Simulation summary

Cd₇Se₅Te₂ in I4̄m2 by vdW-DF-cx → theoretical widest band gap in the vicinity of the Fermi level 0.428 eV, theoretical occupied-unoccupied gap 0.428 eV
Ba₂BiTaO₆ in C2/m, As_Bi, 1 in 4 by DD-r2SCANH → theoretical widest band gap in the vicinity of the Fermi level 4.681 eV, theoretical occupied-unoccupied gap 4.681 eV [lab value: Ba2BiTaO6 (R-3): band gap = 3.2 eV (film, 40 nm, optical absorption)]
Ga₅AlAs₄Sb₂ in Pmm2, Ge_Ga (site 2 of 5), 1 in 10 by r2SCAN+rVV10 → theoretical widest band gap in the vicinity of the Fermi level 0.314 eV, theoretical occupied-unoccupied gap 0.000 eV
InGa₇TeSe₇ in P1, Vac_Se (q = 0) (site 5 of 7), 32-atom cell by HSE06+D3(BJ) → theoretical widest band gap in the vicinity of the Fermi level 0.706 eV, theoretical occupied-unoccupied gap 0.706 eV
Ga8Te3Se4S in P1, Bi substituting for Se (site 3 of 4), 1 in 8 by HSE06+D3(BJ) → theoretical widest band gap in the vicinity of the Fermi level 0.448 eV, theoretical occupied-unoccupied gap 0.000 eV
BiSbSeTe₂, Br_Te (next to 3 Bi) in a sheet, 12.5% Br by PBEsol (remark: doubtful: the moment doesn't fit the electron count, so bands are partly filled on this k-mesh) → theoretical widest band gap in the vicinity of the Fermi level 0.494 eV, theoretical occupied-unoccupied gap 0.000 eV
Ca₆PtO₈ in Fm3̄m by DD-r2SCANH → theoretical widest band gap in the vicinity of the Fermi level 4.656 eV, theoretical occupied-unoccupied gap 4.656 eV
InGaAlN₃ in Cc by LDA → theoretical widest band gap in the vicinity of the Fermi level 1.717 eV, theoretical occupied-unoccupied gap 1.717 eV